Simulation summary

formula & space group & system & functional & remark & result & experiment \\
\hline
tetragonal WSi2 & I4/mmm & (001) surface, 7.8 Å film & PBEsol & - & surface energy 2.76 J/m2 & - \\
orthorhombic ZrTiNiSi$_{3}$ & Amm2 & - & PET-OMat-S (machine-learned potential) & - & volume 15.1 Å³/atom & - \\
ScInO3 & R-3 & - & PBEsol & - & energy of formation -2.63 eV/atom & - \\
MnP-type VAs & Pnma & - & PET-OMAD-S (machine-learned potential) & - & volume 14.7 Å³/atom & - \\
Sc3Al2N5 & C2/m & (100) surface, 13.2 Å film & PBEsol & - & mean distance to the nearest neighbour 2.029 Å; distance between the film's outermost nuclei 12.04 Å; shortest distance between two atoms 1.856 Å & - \\
wurtzite gallium antimonide & - & (10-10) facet, 3.7 Å thick film & PBEsol+D3(BJ) & - & electron affinity 3.57 eV & GaSb (F-43m): electron affinity 4.06 eV (approximate value) \\
orthorhombic ordered Ti$_{3}$Ta$_{0.5}$Nb$_{0.5}$Si$_{4}$ & Cmmm & - & WC & - & density of states within about 0.4 eV of the Fermi level 0.589 states/eV per atom & - \\
tetragonal trinickel tetrasulfide & I4$_{1}$/amd & magnesium substituting for nickel (6-fold site), sublattice concentration 1/12 & r2SCAN & - & density of states within about 0.4 eV of the Fermi level 0.516 states/eV per atom & - \\
orthorhombic ordered Ga$_{0.8}$Al$_{0.2}$P & Imm2 & (100) facet, 5.8 Å thick film & PBEsol & doubtful: it includes the strain energy of another functional's geometry & surface energy 0.96 J/m2 & - \\
trigonal InGa$_{2}$PAs$_{2}$ & P3m1 & selenium substituting for arsenic (next to 1 Ga and 3 In), 25% Se substitution & PBE+D3(BJ) & doubtful & net spin moment of the cell 0.210 μB; largest spin moment on one atom 0.023 μB & - \\
hexagonal ordered Ge$_{1.5}$Si$_{1.5}$N$_{4}$ & P-6 & indium substituting for germanium, sublattice concentration 1/6 & r²SCAN+rVV10 & doubtful: the moment doesn't fit the electron count, so bands are partly filled on this k-mesh & computed widest gap near the Fermi level 3.004 eV; computed gap between filled and empty levels 0.000 eV & - \\
alpha-manganese(II) sulfate & - & - & r2SCAN & - & volume 12.0 Å³/atom & volume 12.09 Å³/atom (diffraction) \\